Calculated properties

According to HSE06+D3, NaCl-type SrSe has a computed smallest direct band-gap energy E_g,dir of 3.63 eV. Experimentally, it has a smallest direct gap of 4.47 eV (NaCl structure, 2 K, at X). At the rVV10 level, K3GdF6 (P21/c) shows a computed smallest direct band-gap energy E_g,dir of 5.26 eV. At the HSE06+D3 level, orthorhombic YAlO3 shows a computed smallest direct band-gap energy E_g,dir of 7.49 eV. At the CAM-B3LYP level, marcasite-type OsP2 (on the r2SCAN structure) shows a computed smallest direct band-gap energy E_g,dir of 4.38 eV. According to r²SCANh, Li(H2SeO3)(HSeO3) (Pc) (on the r2SCAN structure) has a computed smallest direct band-gap energy E_g,dir of 5.72 eV. Experiment gives it an optical gap of 4.9 eV (single crystal, 293 K, optical absorption edge). At the G0W0 from r²SCAN level, NaCl-type SrO (on the r2SCAN structure) shows a computed smallest direct band-gap energy E_g,dir of 5.74 eV. In the lab, SrO (Fm-3m) shows a smallest direct gap of 5.79 eV (NaCl structure, 2 K, at X). At the PBE0 level, Fe2SiO4 (Pnma, No. 62) shows a computed smallest direct band-gap energy E_g,dir of 4.00 eV. At the r²SCANh level, La2MgTiO6 (P21/c, No. 14) (on the r2SCAN structure) shows a computed smallest direct band-gap energy E_g,dir of 4.61 eV. At the HSEsol level, KCu4AsS4 (P21) shows a computed smallest direct band-gap energy E_g,dir of 2.33 eV. According to r²SCAN+U, perovskite KCoF3 (Pm-3m, No. 221) has a computed smallest direct band-gap energy E_g,dir of 3.89 eV. According to DD-RSH-CAM with spin-orbit coupling, KGaSnSe4 (I222, No. 23) (on the r2SCAN+rVV10 structure) has a computed smallest direct band-gap energy E_g,dir of 3.36 eV. Experiment gives KGaSnSe4 (γ, cubic, Pa-3) a band gap of 2.1 eV. At the PBE0 level, RhAs3 (Im-3, No. 204) shows a computed smallest direct band-gap energy E_g,dir of 0.64 eV. At the HSE06 level, spessartine (Mn3Al2Si3O12) shows a computed smallest direct band-gap energy E_g,dir of 5.44 eV. According to G0W0 from PBE, BeTe (F-43m) (on the r2SCAN structure) has a computed smallest direct band-gap energy E_g,dir of 4.88 eV. Measurements on it find a smallest direct gap of 4.1 eV (298 K). According to rev-vdW-DF2, orthorhombic CaCl2 (Pnnm) has a computed smallest direct band-gap energy E_g,dir of 5.39 eV. As measured, it has a band gap of 10.5 eV (single crystal, XPS and quantum yield). At the r²SCAN level, BGO (Bi4Ge3O12) shows a computed smallest direct band-gap energy E_g,dir of 4.16 eV. As measured, it has a band gap of 4.1 eV (eulytite, 298 K, approximate value). At the r²SCANh level, La2O2(SO4) (C2/c) shows a computed smallest direct band-gap energy E_g,dir of 6.62 eV. Measurements on it find a band gap of 5.3 eV (monoclinic). According to r²SCAN+D4, trirutile ZnTa2O6 has a computed smallest direct band-gap energy E_g,dir of 3.46 eV. In experiments on ZnTa2O6 (Pbcn), the band gap is 4.36 eV. According to HSE06, perovskite CaSnO3 has a computed smallest direct band-gap energy E_g,dir of 4.32 eV. According to PBE+D3, ScCl3 (R-3, No. 148) has a computed smallest direct band-gap energy E_g,dir of 3.82 eV. At the CAM-B3LYP level, ThOSe (P4/nmm, No. 129) (on the r2SCAN structure) shows a computed smallest direct band-gap energy E_g,dir of 4.41 eV. Experimentally, it has a band gap of 1.65 eV (single crystal, single-crystal optical absorption). At the HSE06+D3 level, tetragonal CdP2 shows a computed smallest direct band-gap energy E_g,dir of 2.30 eV. In experiments on CdP2 (P43212), the band gap is 2.02 eV (single crystal, 293 K). At the PBE0 level, Cu2ZnSnS4 (I-4) shows a computed smallest direct band-gap energy E_g,dir of 2.10 eV. At the B3LYP level, KInSe2 (C2/c, No. 15) (on the r2SCAN+rVV10 structure) shows a computed smallest direct band-gap energy E_g,dir of 2.81 eV. Experiment gives KInSe2 (C2/c) an optical gap of 2.71 eV (at an unstated temperature, from a Tauc plot of absorption, on a film).